Calculated properties

With LAK, we obtain for cubic Sr₄Bi₃ (space group I-43d) (remark: doubtful) an average DOS within approximately ±0.4 eV of the Fermi level of 0.552 states/eV per atom.
With SevenNet-l3i5 (machine-learned potential), we obtain for orthorhombic Si₂GeO₆ (space group C222) (+1.2% (100) biaxial strain) an E_strained − E_unstrained of 2.211 meV atom⁻¹ and a ⟨σ_∥⟩ (tension positive) of 1.983 GPa.
Calculations on monoclinic ordered CdSe₀.₇₅Te₀.₂₅ (space group Cm) (under +2.25% shear between [010] and [100]) with PET-OMAD-S (machine-learned potential) yield an E_strained − E_unstrained of 0.475 meV atom⁻¹ and a shear stress τ of 0.226 GPa.
With DFT (PBE), we obtain for rhombohedral NaLiClI (space group R3m) an atomic volume of 25.5 Å³/atom.
Calculations on tetragonal Mg₂Pb₃Se₅ (space group I4/mmm) (uniaxially strained by -0.8% along [100]) with HSE03 yield a calculated smallest direct gap of 0.995 eV.
With DFT (PBEsol), we obtain for orthorhombic NbTiV₂Si₄ (space group Pmmm) (-1% (010) biaxial strain) (remark: doubtful) an E_strained − E_unstrained of 2.860 meV atom⁻¹.
With PBE+D4, we obtain for a sheet of Sb2Te3 (+2% biaxial strain in its plane) an electron affinity of 4.46 eV.
With vdW-DF-cx, we obtain for a 2D form of Cu₂Sb₂Se₅ (both in-plane lattice constants changed by +1%) an average DOS within approximately ±0.2 eV of the Fermi level of 0.667 states/eV per atom.
Calculations on trigonal LaAl₂Ge₂ (space group P-3m1) (+1.5% (0001) biaxial strain) with DFT (PBEsol) yield an average DOS within approximately ±0.2 eV of the Fermi level of 0.356 states/eV per atom, an E_strained − E_unstrained of 3.479 meV atom⁻¹ and a ⟨σ_∥⟩ (tension positive) of 1.555 GPa.
Calculations on orthorhombic SBr (space group Aea2) with HSE06@PBE yield a calculated smallest direct gap of 3.082 eV.
Calculations on trigonal GaB₅N₅P (space group P3m1) with PET-MAD-S 1.6 (machine-learned potential) (remark: doubtful: it includes the strain energy of another functional's geometry) yield a heat of formation of -0.46 eV per atom.
Calculations on a 2D form of In₆TeS₅ (+0.75% uniaxial strain along the shortest lattice vector) with DFT (PBEsol) (remark: doubtful) yield a directional harmonic mean hole mass ⟨1/m_h*⟩⁻¹ of 2.751 m0.
With DFT (PBE), we obtain for monoclinic Hg₂ZnTe₃ (space group C2) (uniaxially strained by +0.5% along [100]) (remark: doubtful) an orientationally averaged electronic relative permittivity ε_r,∞ of 13.27 and a static refractive index n(0) averaged over directions of 3.643.
With DFT (PBE), we obtain for hexagonal hafnium carbide (space group P6₃mc) (-0.5% (0001) biaxial strain) a strain along the (0001) plane normal of 0.949 %.
With DFT-LDA, we obtain for orthorhombic Zr₂CoAg (space group Amm2) (remark: doubtful: it includes the strain energy of another functional's geometry) a heat of formation of -0.09 eV per atom.
Calculations on a 2D form of PdTa₂S₄Se₂ (both in-plane lattice constants changed by +0.5%) with DFT (PBEsol) yield a calculated band gap of 0.00 eV.
Calculations on tetragonal Rb₂Sn₂O₅ (space group P4/mmm) with DFT (PBE) yield a C33 of 93.64 GPa, a C44 of 31.04 GPa, a Poisson's ratio (Voigt–Reuss–Hill average) of 0.289, a longitudinal sound velocity v_l (polycrystalline) of 4.730 km s⁻¹, a S-wave velocity of the polycrystalline material of 2.575 km s⁻¹ and a Debye temperature from elastic wave velocities of 332.8 K.
With revTPSS, we obtain for palladium (under 4.5 GPa pressure) an atomic volume of 14.3 Å³/atom. In experiments on Pd (Fm-3m) at ambient pressure, the volume is 14.71 Å³/atom (diffraction).
With r2SCAN meta-GGA, we obtain for Ta3Mo (space group P2/m) (on the lattice of W3Mo) an average DOS within approximately ±0.2 eV of the Fermi level of 0.896 states/eV per atom.
Calculations on a 2D form of Ta₂Nb₂Se₃STe₄ with DFT (PBE) yield an a of 7.048 Å, a b-axis lattice constant of 12.33 Å, an average nearest-neighbor distance ⟨d_NN⟩ of 2.615 Å and a separation of the outermost nuclei along the surface normal of 3.959 Å.
Calculations on 3C-SiC (space group F-43m) (+2% uniaxial strain along [110]) with vdW-DF-cx yield an atomic volume of 10.7 Å³/atom. In experiments on unstrained SiC (F-43m), the volume is 10.35 Å³/atom (diffraction).
With r2SCAN meta-GGA, we obtain for Pt6GeSi2 (space group P-6) (+1% uniaxial strain along [0001]) an atomic volume of 14.9 Å³/atom.
With r2SCAN meta-GGA, we obtain for cubic hafnium diselenide (space group Fm-3m) an atomic volume of 23.2 Å³/atom.
Calculations on indium nitride with r2SCAN meta-GGA yield a wavenumber of the lowest-lying optical phonon at the Brillouin zone centre (negative if imaginary) of 87.06 cm⁻¹.